Calculated properties

hcp Cu (P63/mmc), neutral native Cu interstitial, relative to the pure elements, supercell of 36 atoms
functional: GGA-PBEsol
remark: doubtful
ΔE_f: 4.24 eV

ordered W0.5Mo0.5Te2 (Pmmn), two-dimensional crystal, 4 monolayers
functional: GGA-PBE
E_vac − E_VBM: 4.02 eV

cadmium aluminum gallium sulfide CdAlGaS4 (C2)
functional: GGA-PBEsol
orientationally averaged effective hole mass (harmonic average): 0.483 m0
formation energy referenced to the I-4 phases of CdGa2S4 and CdAl2S4: 0.574 meV per atom

ordered Cd0.75Hg0.25Te (Cm), (010)-oriented surface, 6.9 Å thick film
functional: DFT-LDA
electron affinity: 3.85 eV

TiAl (Pmmm), (110) surface, 4.7 Å film
functional: DFT-LDA
density of states N(E) averaged over approximately E_F ± 0.2 eV: 1.308 states/eV per atom

AgGaO2 (P3m1)
functional: SevenNet-0 (machine-learned potential)
single-crystal elastic constant C44: 10.85 GPa
Poisson's ratio (Hill): 0.426
longitudinal sound velocity v_l (polycrystalline): 4.287 km s⁻¹
shear sound speed (polycrystalline): 1.537 km s⁻¹
Θ_D (elastic): 214.6 K

tungsten telluride WTe2, two-dimensional crystal, biaxially strained in-plane by +1%
functional: r2SCAN meta-GGA
computed largest gap near E_F: 1.230 eV
computed highest occupied to lowest unoccupied eigenvalue gap: 1.230 eV

GaSb-I, (110)-oriented surface, 6.5 Å thick film
functional: DFT-LDA
electron work function: 4.88 eV
measured: work function 4.76 eV (single crystal, (110) face, p-type)

zinc-blende GaN, neutral Ga-site vacancy, 32-site supercell
functional: GGA-PBE
net spin magnetic moment per cell: 3 μ_B
maximum site-projected spin moment: 0.463 μ_B

ordered Ge0.5Si0.5O2 (C2221), (110)-oriented surface, 15.2 Å thick film
functional: MACE-MPA-0 (machine-learned potential)
surface energy: 0.91 J/m^2

HfSSe (P-3m1), two-dimensional crystal, 3 monolayers
functional: HSE03
computed E_gap: 1.13 eV

anatase-type ZrO2, (100)-oriented surface, 10.1 Å thick film
functional: MACE-MPA-0 (machine-learned potential)
surface energy: 0.86 J/m^2
measured: ZrO2 (phase not stated): mean surface energy 0.6 J/m²

GaAl2AsSb2 (P3m1), (11-20)-oriented surface, 8.6 Å thick film
functional: LAK
remark: doubtful: it includes the strain energy of another functional's geometry
surface energy: 0.61 J/m^2

Bi4SeS5 (Pm), sheet, 1 layer
functional: PBE+D3(BJ)
mean nearest-neighbour distance: 2.785 Å
z_max − z_min of the atomic positions: 6.789 Å
a: 4.019 Å
b: 6.961 Å

Cd4P6ICl (C2)
functional: PET-OMAD-S (machine-learned potential)
formation energy from the elements: -0.32 eV/atom

lithium zinc silicide Li2ZnSi3 (P3m1), (11-20)-oriented surface, 4.1 Å thick film
functional: GGA-PBEsol
remark: doubtful: the gap is so narrow that the bands may be crossed or inverted
computed E_gap: 0.09 eV

rock-salt NaCl (Fm-3m)
functional: PBE+D3(BJ)
orientationally averaged electronic relative permittivity ε_r,∞: 2.547
direction-averaged n(0): 1.596
n_e − n_o: 0.000
measured: electronic permittivity 2.25 (cubic), refractive index 1.5442 (at 589 nm, 293 K)

Be2CdZnTe3Se (Cm), (010) surface, 8.2 Å film
functional: DFT-LDA
electron affinity: 3.55 eV

Cs2HfS3 (P21/m)
functional: GGA-PBEsol
shortest interatomic distance: 2.394 Å

alpha-Ga2O3 (R-3c), (0001) surface, 9.0 Å film
functional: AM05
E_vac − E_VBM: 6.85 eV

tiemannite (HgSe), (110)-oriented surface, 4.3 Å thick film
functional: PBEsol+D3
E_vac − E_VBM: 5.30 eV
measured: HgSe (F-43m): ionisation energy 5.8 eV (photoelectric threshold)

InSbTe3, two-dimensional crystal
functional: DFT-LDA
remark: doubtful
electron affinity: 5.09 eV

magnesium zinc oxide Mg2ZnO3 (C2/m), Au at the Mg position (site 1 of 2), site fraction 1/12
functional: PBE0@PBE
computed highest occupied to lowest unoccupied eigenvalue gap: 2.520 eV
net spin magnetic moment per cell: 1 μ_B
maximum site-projected spin moment: 0.472 μ_B

orthorhombic Ni3Sn2, (100)-oriented surface, 7.1 Å thick film
functional: GGA-PBEsol
surface energy: 1.60 J/m^2